First-principles data

Measurements on CuFeO2 (delafossite, rhombohedral, R-3m) find a saturation moment per atom of 1.25 μB (powder, in a saturating field, 8 K, pulsed-field magnetization). Calculations on CuFeO2 (I-42d) with r2SCAN+U yield a net magnetic moment μ of 0.00 μB/atom.